DFT results

SnHgCu2STe3 (space group Cm), +3% [010] uniaxial strain; DFT-PBEsol; density of states N(E) averaged over approximately E_F ± 0.2 eV: 0.074 states/eV per atom; strain energy: 4.148 meV per atom; applied uniaxial stress (σ > 0 for tension): 1.671 GPa
Al4Fe5Cr (space group P4/mmm), +2.25% [001] uniaxial strain; DFT-PBEsol (remark: doubtful); density of states N(E) averaged over approximately E_F ± 0.2 eV: 1.020 states/eV per atom; spin polarisation in the vicinity of the Fermi level: -50.60 %
L21 AlCo2Ti; DFT-PBEsol; density of states N(E) averaged over approximately E_F ± 0.2 eV: 0.491 states/eV per atom; mean Fermi speed: 2.865 10⁵ m/s; spin polarisation in the vicinity of the Fermi level: 56.73 %; highest spin magnetic moment among all atomic sites: 0.573 μ_B; vs expt.: ordered moment 0.35 μB (for Co)
Cr2Co3 (space group I4/mmm), at 10 GPa; DFT-r2SCAN; density of states N(E) averaged over approximately E_F ± 0.2 eV: 0.967 states/eV per atom
TaTiSe4 (space group P2/m); MS1; density of states N(E) averaged over approximately E_F ± 0.2 eV: 0.403 states/eV per atom
W3C2 (space group Cmcm); DFT-PBEsol; density of states N(E) averaged over approximately E_F ± 0.2 eV: 0.327 states/eV per atom
V2HfSiC4 (space group P3m1), P = 4 GPa; DFT-PBEsol; density of states N(E) averaged over approximately E_F ± 0.2 eV: 0.587 states/eV per atom
AlAu5 (space group P4/mmm), biaxially strained by +0.8% in the (001) plane; DFT-PBEsol; density of states N(E) averaged over approximately E_F ± 0.2 eV: 0.288 states/eV per atom; strain energy: 1.019 meV per atom; mean biaxial stress (tension positive): 1.222 GPa
TiBaS3 (space group Pm-3m); DFT (LDA); density of states N(E) averaged over approximately E_F ± 0.2 eV: 0.282 states/eV per atom
Al2Mo2C (space group P6_3/mmc), in the Mo2Ga2C lattice; AM05; density of states N(E) averaged over approximately E_F ± 0.2 eV: 0.421 states/eV per atom
W (space group Im-3m); DFT (LDA); density of states N(E) averaged over approximately E_F ± 0.2 eV: 0.468 states/eV per atom; mean Fermi speed: 8.335 10⁵ m/s
Co4Ir2MoNb (space group Cmmm); DFT-r2SCAN; density of states N(E) averaged over approximately E_F ± 0.2 eV: 0.456 states/eV per atom; spin polarisation in the vicinity of the Fermi level: -33.84 %; highest spin magnetic moment among all atomic sites: 0.832 μ_B
Ag7Ge (space group Fm-3m), +0.5% biaxial strain in the (001) plane; DFT-r2SCAN; density of states N(E) averaged over approximately E_F ± 0.2 eV: 0.263 states/eV per atom; strain energy: 0.181 meV per atom; mean biaxial stress (tension positive): 0.377 GPa
Cr3W2N5 (space group P-6m2); WC; density of states N(E) averaged over approximately E_F ± 0.2 eV: 0.796 states/eV per atom
Pd5SnAs2 (space group Immm); DFT-PBEsol; density of states N(E) averaged over approximately E_F ± 0.2 eV: 0.501 states/eV per atom
Au3Sb2 (space group Ibam); HSEsol; density of states N(E) averaged over approximately E_F ± 0.2 eV: 0.341 states/eV per atom
CuCo2Hf2 (space group P4/mbm), in the Hf2Co2Au lattice; DFT-HSE06; density of states N(E) averaged over approximately E_F ± 0.2 eV: 0.523 states/eV per atom
In4GaAsSb4 (space group R3m); TASK; density of states N(E) averaged over approximately E_F ± 0.2 eV: 0.042 states/eV per atom
L12 Pd3V, +1.5% [001] uniaxial strain; WC; density of states N(E) averaged over approximately E_F ± 0.2 eV: 1.213 states/eV per atom; spin polarisation in the vicinity of the Fermi level: 87.59 %; highest spin magnetic moment among all atomic sites: 1.320 μ_B
RhV7 (space group I4/mmm), biaxially strained by -2% in the (001) plane; DFT-PBEsol (remark: doubtful: the average over energy may be far from the value at the Fermi level itself, and can even change the other way); density of states N(E) averaged over approximately E_F ± 0.2 eV: 0.828 states/eV per atom
AlPt4Nb2Ti (space group R-3m), in the TiNb2Ru4Al lattice; WC; density of states N(E) averaged over approximately E_F ± 0.2 eV: 0.724 states/eV per atom
Hf2Co3Ni4 (space group C2/m); DFT-r2SCAN; density of states N(E) averaged over approximately E_F ± 0.2 eV: 0.723 states/eV per atom; spin polarisation in the vicinity of the Fermi level: -29.72 %; highest spin magnetic moment among all atomic sites: 1.484 μ_B
GaPtTi4 (space group I422), biaxially strained by +2.4% in the (110) plane; DFT-PBEsol; density of states N(E) averaged over approximately E_F ± 0.2 eV: 1.256 states/eV per atom; strain energy: 5.496 meV per atom; mean biaxial stress (tension positive): 2.278 GPa
Co2TiTa (space group P4/mmm); DFT-r2SCAN; density of states N(E) averaged over approximately E_F ± 0.2 eV: 1.312 states/eV per atom; mean Fermi speed: 3.139 10⁵ m/s